| Crystal | Space group | System | lab value | Functional | Volume [Å³ per atom] |
|---|---|---|---|---|---|
| Ga2NP | P3m1 | -1.5% uniaxial strain along [11-20] | - | PET-OMat-S (machine-learned potential) | 16.0 |
| PtAuIn4 | R-3m, #166 | +2.25% (0001) biaxial strain | - | DFT-PBE | 24.3 |
| LaNiGa2 | Cmmm | at 3 GPa | - | DFT-r2SCAN | 19.1 |
| Hf3ZrO8 | P-4m2 | - | - | DFT-r2SCAN | 11.0 |
| Na4AsBr | I4/mmm | -2% biaxial strain in the (001) plane | - | DFT (LDA) | 25.6 |
| Ni2In3 | P-3m1 | at 9 GPa | Ni2In3 (P-3m1) at ambient pressure: volume 17.65 Å³/atom (diffraction) | DFT (LDA) | 15.9 |
| ordered In0.5Ga0.5Sb | P3m1, #156 | +2% (0001) biaxial strain | - | SevenNet-0 (machine-learned potential) | 34.0 |
| ordered Hf0.25Ti0.75O2 | Cmmm, #65 | - | - | DFT-PBEsol | 10.8 |
| Hf3Bi2S3 | P-62m | - | - | PET-OMAD-S (machine-learned potential) | 23.3 |
| rock-salt cadmium selenide | - | - | CdSe (P63mc): volume 28.05 Å³/atom (diffraction) | DFT-PBE | 23.7 |
| TiVGeSi3 | C2, #5 | -1.6% uniaxial strain parallel to [001] | - | PET-MAD-S 1.6 (machine-learned potential) | 13.5 |
| ordered Cd0.5Zn0.5S | R3m, #160 | -1% (0001) biaxial strain | - | AM05 | 21.9 |
| NiCoO2 | R-3m, #166 | +0.75% (0001) biaxial strain | - | rigid-ion Morse (force field) | 13.4 |
| θ-dinickel silicide | - | - | volume 10.22 Å³/atom (diffraction) | MACE-MPA-0 (machine-learned potential) | 11.0 |
| ordered InSe0.5S0.5 | P-6m2, #187 | - | - | DFT (LDA) | 26.1 |
| EuMn6Sn4Ge2 | P6/mmm | - | - | PBE+U | 17.1 |